Compound	Symmetry	Functional	Remark	Result	observed
Heusler Co$_{2}$VSi	-	r2SCAN meta-GGA	-	maximum local magnetic moment 1.20 μ_B; magnetization 0.78 T; Fermi-level spin polarization magnitude 100 %; energy of the lowest non-ferromagnetic order relative to the ferromagnetic state 99 meV per magnetic atom	-
orthorhombic NaGd$_{4}$S$_{5}$	Immm, No. 71	r2SCAN meta-GGA	-	maximum local magnetic moment 7.04 μ_B; magnetization 0.00 T; Fermi-level spin polarization magnitude 0.00 %; energy of the lowest non-ferromagnetic order relative to the ferromagnetic state -36 meV per magnetic atom	-
orthorhombic GdMnO$_{3}$	Pnma, No. 62	r2SCAN meta-GGA	-	maximum local magnetic moment 6.85 μ_B; magnetization 0.60 T; energy of the lowest non-ferromagnetic order relative to the ferromagnetic state -14 meV per magnetic atom	-
gamma TiAl	-	r2SCAN meta-GGA	the magnetic order is undecided	maximum local magnetic moment 0.36 μ_B; magnetization 0.00 T; Fermi-level spin polarization magnitude 0.00 %; energy of the lowest non-ferromagnetic order relative to the ferromagnetic state -1 meV per magnetic atom	-
Mn4FeGa5	P4/mmm	r2SCAN meta-GGA	-	maximum local magnetic moment 3.41 μ_B; magnetization 0.00 T; Fermi-level spin polarization magnitude 0.00 %; energy of the lowest non-ferromagnetic order relative to the ferromagnetic state -68 meV per magnetic atom	-
tetragonal Mn$_{3}$AsH	P4/mmm, No. 123	r2SCAN meta-GGA	-	maximum local magnetic moment 3.32 μ_B; magnetization 0.59 T; Fermi-level spin polarization magnitude 41 %; energy of the lowest non-ferromagnetic order relative to the ferromagnetic state -140 meV per magnetic atom	-
Ti3W	Fm-3m	r2SCAN meta-GGA	-	maximum local magnetic moment 0.98 μ_B; magnetization 0.38 T; Fermi-level spin polarization magnitude 16 %; energy of the lowest non-ferromagnetic order relative to the ferromagnetic state 35 meV per magnetic atom	-
CuTi2O5	C2/c	r²SCAN+U	-	maximum local magnetic moment 0.71 μ_B; magnetization 0.00 T; energy of the lowest non-ferromagnetic order relative to the ferromagnetic state -13 meV per magnetic atom	-
cubic CoPt$_{3}$	Pm$\bar{3}$m, No. 221	r2SCAN meta-GGA	the magnetic order is undecided	maximum local magnetic moment 2.35 μ_B; magnetization 0.00 T; Fermi-level spin polarization magnitude 0.00 %	ordered moment = 1.64 μB (Cu3Au type, for Co, atomically ordered), saturation magnetisation = 0.377 T
ScCrVSe4	Cm	r2SCAN meta-GGA	-	maximum local magnetic moment 2.88 μ_B; magnetization 0.00 T; energy of the lowest non-ferromagnetic order relative to the ferromagnetic state -23 meV per magnetic atom	-
cubic Co$_{2}$NbSn	Fm$\bar{3}$m, No. 225	r2SCAN meta-GGA	-	maximum local magnetic moment 1.45 μ_B; magnetization 0.60 T; Fermi-level spin polarization magnitude 93 %; energy of the lowest non-ferromagnetic order relative to the ferromagnetic state 85 meV per magnetic atom	saturation moment per atom = 0.13 μB (L2_1)
MnSiO3	P21/c	r²SCAN+U	-	maximum local magnetic moment 4.23 μ_B; magnetization 0.00 T; energy of the lowest non-ferromagnetic order relative to the ferromagnetic state -15 meV per magnetic atom	-
alpha-Sr$_{2}$VO$_{4}$	-	r²SCAN+U	-	maximum local magnetic moment 0.77 μ_B; magnetization 0.00 T	-
NaDyCu6O8	Pm-3	r²SCAN+U	4f moments left out	maximum local magnetic moment 0.59 μ_B; magnetization 0.00 T; energy of the lowest non-ferromagnetic order relative to the ferromagnetic state -71 meV per magnetic atom	-
TiV2N	P4/nmm	r2SCAN meta-GGA	-	maximum local magnetic moment 0.93 μ_B; magnetization 0.00 T; Fermi-level spin polarization magnitude 0.00 %; energy of the lowest non-ferromagnetic order relative to the ferromagnetic state -34 meV per magnetic atom	-
wurtz-stannite Ag$_{2}$MnSnS$_{4}$	-	r2SCAN meta-GGA	-	maximum local magnetic moment 4.18 μ_B; magnetization 0.00 T; energy of the lowest non-ferromagnetic order relative to the ferromagnetic state -7 meV per magnetic atom	-
monoclinic RhV$_{2}$S$_{4}$	C2/m, No. 12	r2SCAN meta-GGA	-	maximum local magnetic moment 1.56 μ_B; magnetization 0.00 T; Fermi-level spin polarization magnitude 0.00 %; energy of the lowest non-ferromagnetic order relative to the ferromagnetic state -112 meV per magnetic atom	-
cubic GdRuGa$_{3}$	Pm$\bar{3}$m, No. 221	r²SCAN+rVV10	the magnetic order is undecided	maximum local magnetic moment 7.08 μ_B; magnetization 0.31 T; Fermi-level spin polarization magnitude 5 %; energy of the lowest non-ferromagnetic order relative to the ferromagnetic state -11 meV per magnetic atom	-
monoclinic CrV$_{2}$S$_{4}$	C2/m, No. 12	revTPSS	-	maximum local magnetic moment 2.39 μ_B; magnetization 0.00 T; Fermi-level spin polarization magnitude 0.00 %; energy of the lowest non-ferromagnetic order relative to the ferromagnetic state -46 meV per magnetic atom	-
full-Heusler Co$_{2}$MnSb	-	r2SCAN meta-GGA	-	maximum local magnetic moment 3.60 μ_B; magnetization 1.31 T; Fermi-level spin polarization magnitude 100 %; energy of the lowest non-ferromagnetic order relative to the ferromagnetic state 210 meV per magnetic atom	-
monoclinic SrNi$_{2}$(PO$_{4}$)$_{2}$·2H$_{2}$O	C2/m, No. 12	r²SCAN+U	-	maximum local magnetic moment 1.72 μ_B; magnetization 0.00 T; energy of the lowest non-ferromagnetic order relative to the ferromagnetic state -1 meV per magnetic atom	-
monoclinic NaMnCl$_{4}$	P2/c, No. 13	r²SCAN+rVV10	-	maximum local magnetic moment 3.59 μ_B; magnetization 0.00 T; energy of the lowest non-ferromagnetic order relative to the ferromagnetic state -17 meV per magnetic atom	-
B20 FeGe	P2$_{1}$3, No. 198	DFT (PBEsol)	-	maximum local magnetic moment 1.09 μ_B; magnetization 0.49 T; Fermi-level spin polarization magnitude 82 %; energy of the lowest non-ferromagnetic order relative to the ferromagnetic state 24 meV per magnetic atom	ordered moment = 1 μB (cubic B20, for Fe, quoted from earlier work), saturation moment per atom = 0.5 μB (B20, bulk, field-saturated helimagnet)
tetragonal SrCeSi$_{4}$	I$\bar{4}$m2, No. 119	r2SCAN meta-GGA	the magnetic order is undecided	maximum local magnetic moment 0.96 μ_B; magnetization 0.00 T; Fermi-level spin polarization magnitude 0.00 %	-